With r²SCAN, we obtain for CoNi₈ (I4/mmm, No. 139) a largest atomic moment of 2.08 μB, a magnetisation of 0.97 T, a size of the spin polarisation at Fermi level of 68 % and a lead of parallel spins over the best other order of 69 meV per magnetic atom. Calculations on Co₃CuN (Pm-3m, No. 221) with r²SCAN yield a largest atomic moment of 1.57 μB, a magnetisation of 1.11 T, a size of the spin polarisation at Fermi level of 50 % and a lead of parallel spins over the best other order of 78 meV per magnetic atom. Calculations on Mn3Fe (P4/mmm) with r²SCAN yield a largest atomic moment of 3.78 μB, a magnetisation of 1.10 T, a size of the spin polarisation at Fermi level of 76 % and a lead of parallel spins over the best other order of -156 meV per magnetic atom. With r²SCAN+U, we obtain for BiNi₂InO₆ (R3, No. 146) a largest atomic moment of 1.67 μB, a magnetisation of 0.00 T and a lead of parallel spins over the best other order of -35 meV per magnetic atom. Calculations on La4PdCu3 (Pmm2) with r²SCAN (remark: the magnetic order is undecided) yield a largest atomic moment of 0.06 μB, a magnetisation of 0.02 T and a size of the spin polarisation at Fermi level of 1 %. Calculations on Sr₄MnAs₄ (P4₂/nmc, No. 137) with r²SCAN yield a largest atomic moment of 3.37 μB, a magnetisation of 0.13 T, a size of the spin polarisation at Fermi level of 100 % and a lead of parallel spins over the best other order of 32 meV per magnetic atom. With r²SCAN+U, we obtain for NiIrO4 (Cmmm) a largest atomic moment of 1.60 μB, a magnetisation of 0.00 T, a size of the spin polarisation at Fermi level of 0.00 % and a lead of parallel spins over the best other order of -11 meV per magnetic atom. Calculations on Mn₂GaGe (I4mm, No. 107) with r²SCAN yield a largest atomic moment of 3.52 μB, a magnetisation of 0.01 T and a size of the spin polarisation at Fermi level of 29 %. With r²SCAN, we obtain for TiCo5 (Cmmm) a largest atomic moment of 1.80 μB, a magnetisation of 1.17 T, a size of the spin polarisation at Fermi level of 49 % and a lead of parallel spins over the best other order of 135 meV per magnetic atom. With r²SCAN+U, we obtain for NaGdCu6O8 (Pm-3) a largest atomic moment of 6.87 μB, a magnetisation of 0.00 T and a lead of parallel spins over the best other order of -63.4 meV per magnetic atom. Calculations on Cr₄SnS₈ (F-43m, No. 216) with r²SCAN yield a largest atomic moment of 2.67 μB, a magnetisation of 0.00 T and a lead of parallel spins over the best other order of -5 meV per magnetic atom. Calculations on Sr2FeO4 (I4/mmm) with r²SCAN (remark: the magnetic order is undecided) yield a largest atomic moment of 3.09 μB, a magnetisation of 0.48 T, a size of the spin polarisation at Fermi level of 32 % and a lead of parallel spins over the best other order of 1 meV per magnetic atom. Experimentally, Sr2FeO4 (I4/mmm) has an ordered moment of 2.65 μB (for Fe, 1.8 K, neutron powder diffraction). With r²SCAN+U, we obtain for BiMg₂MnO₆ (P1, No. 1) a largest atomic moment of 3.32 μB, a magnetisation of 0.00 T and a lead of parallel spins over the best other order of -18 meV per magnetic atom. Calculations on Li₅ReO₅ (C2/m, No. 12) with r²SCAN yield a largest atomic moment of 0.79 μB, a magnetisation of 0.00 T and a lead of parallel spins over the best other order of -49 meV per magnetic atom. With r²SCAN, we obtain for CaEr₂Fe₄Ge₄ (Immm, No. 71) (remark: 4f moments left out) a largest atomic moment of 2.74 μB, a magnetisation of 0.00 T, a size of the spin polarisation at Fermi level of 0.00 % and a lead of parallel spins over the best other order of -99 meV per magnetic atom. Calculations on MnFeB2 (Pmc21) with r²SCAN yield a largest atomic moment of 2.46 μB, a magnetisation of 1.54 T, a size of the spin polarisation at Fermi level of 11 % and a lead of parallel spins over the best other order of 56 meV per magnetic atom. Measurements on MnFeB2 (alloy, Pnma) find a saturation moment per atom of 0.6816 μB (magnetometry).